DFT results

Formula	Space group	Theory	Incompressibility [GPa]	expt.
Co3Ga2	R-3m	r²SCAN	143	-
La4InSb2	I-42d	r2SCAN+rVV10	53	-
GaIr3O8	Immm	r²SCAN	271	-
β-V2O(PO4)	I4_1/amd	r²SCAN	178	-
NiZnSb2	P-3m1	r²SCAN	86	-
La8Ir24Ga15As	Cmm2	r²SCAN	184	-
LaAl3	Pm-3m	r²SCAN	66	LaAl3 (P63/mmc): bulk modulus 63 GPa (high-pressure equation of state)
Zr3Nb2Ge3	P6_3/mcm	r²SCAN	148	-
wolframite-type ScNbO4	P2/c	r²SCAN	180	-
Ca4Al6O12S	I-43m	r²SCAN	95	-
CeCu3Mn4O12	Im-3	r²SCAN	217	-
Cr5Ga	P-3m1	r²SCAN	108	-
cesium antimony iodide	P-3m1	r2SCAN+rVV10	14	-
BiTa3O9	P2_1/m	r2SCAN+rVV10	136	-
Li2CdZnP2	R3m	r²SCAN	63	-
orthorhombic yttrium chromite	-	r2SCAN+U	207	bulk modulus 208.4 GPa (synchrotron powder diffraction to 60 GPa)